Computed values

- H4KMgRb [#107], pressurized to 15 GPa: DFT (PBEsol) calculated band gap Eg 3.6 eV
- O4ScTa [#14]: GW (G₀W₀@HSE06) calculated band gap Eg 4.6 eV
- CdIn2O6Zn2 [#160], biaxially strained by -1.5% in the (11-20) plane: DSH calculated band gap Eg 3.0 eV
- FeSbY3 [#221]: hybrid DFT (HSE06) calculated band gap Eg 0.0 eV
- RhAsSe [P213], at 5 GPa: DFT (PBEsol) calculated band gap Eg 1.0 eV
- BrClH2Na4O2 [#6]: LC-ωPBE calculated band gap Eg 10.3 eV
- Sn2PbSi5 [Cm]: HISS calculated band gap Eg 0.7 eV
- AlCuRu2 [#225]: LAK calculated band gap Eg 0.0 eV
- HfSn2Te6 [#12]: hybrid DFT (HSE06) calculated band gap Eg 0.0 eV
- Cu2GaS4Sc [#121]: hybrid DFT (HSE06) calculated band gap Eg 2.3 eV
- PtS6SnZr [#156]: HSE06+D3(BJ) calculated band gap Eg 1.0 eV
- CdCu2GeSe2Te2 [#42]: TM calculated band gap Eg 0.0 eV
- L12 Rh3V: AM05 calculated band gap Eg 0.0 eV
- AgAlTe2 [P-4m2], on the lattice of AgGaTe2: hybrid DFT (HSE06) calculated band gap Eg 1.4 eV [measured: unstrained AgAlTe2 (I-42d): band gap = 2.27 eV (300 K, room-temperature measurement quoted from Tell et al.)]
- NbTaZn [#129]: hybrid DFT (HSE06) calculated band gap Eg 0.0 eV
- GePdTe4 [#10]: hybrid DFT (HSE06) calculated band gap Eg 0.0 eV